Calculated properties

## Ga₂ScAlO₆ (space group #146)
SevenNet-0 (machine-learned potential) results
softest optical mode frequency at q = 0 (negative if unstable): 162.7 1/cm

## Al4TeSe2S, sheet, +1% uniaxial strain in its plane, at right angles to a shortest lattice vector
PET-OMAD-S+D3(BJ) (machine-learned potential) results
softest optical mode frequency at q = 0 (negative if unstable): 42.40 1/cm

## β-MgCl2 (space group P-3m1), +0.5% biaxial strain in the (0001) plane
PET-OMat-S+D3(BJ) (machine-learned potential) results
softest optical mode frequency at q = 0 (negative if unstable): 159.2 1/cm

## Ag₃Hg₃Sn₂ (space group #25)
PET-OMAD-S (machine-learned potential) results
softest optical mode frequency at q = 0 (negative if unstable): 22.01 1/cm

## marcasite-type osmium diphosphide, -0.8% [010] uniaxial strain
PBE results
softest optical mode frequency at q = 0 (negative if unstable): 152.4 1/cm

## fluorite-type strontium dichloride, (001)-plane biaxial strain: +2%, cell clamped out of plane
r²SCAN+D3(BJ)-ATM results
softest optical mode frequency at q = 0 (negative if unstable): 129.4 1/cm
average high-frequency dielectric constant: 2.733
zero-frequency electronic refractive index (directional average): 1.653
birefringence (ne − no): -0.004
lab value: unstrained SrCl2 (Fm-3m): electronic permittivity 2.86 (Lorentz-oscillator analysis of infrared reflectivity), refractive index 1.6

## Hf₄TiGeSi₂O₁₆ (space group #115)
PET-OMat-S (machine-learned potential) results
softest optical mode frequency at q = 0 (negative if unstable): 74.71 1/cm

## LiZn5O3F5 (space group R3m)
SevenNet-0 (machine-learned potential) results
softest optical mode frequency at q = 0 (negative if unstable): 67.79 1/cm

## HfFeH₂ (space group #65)
MACE-MPA-0 (machine-learned potential) results
softest optical mode frequency at q = 0 (negative if unstable): -277.4 1/cm

## ordered InTe₀.₅Se₀.₅, ultrathin sheet, uniaxial strain εyy = +2%, y in-plane and ⊥ shortest lattice vector
SevenNet-l3i5 (machine-learned potential) results
softest optical mode frequency at q = 0 (negative if unstable): 26.66 1/cm

## TeSeO₆ (space group #51)
PET-OMat-S (machine-learned potential) results
softest optical mode frequency at q = 0 (negative if unstable): -295.5 1/cm

## LuSbN2F2 (space group P-4m2)
PET-MAD-S 1.6 (machine-learned potential) results
softest optical mode frequency at q = 0 (negative if unstable): 93.31 1/cm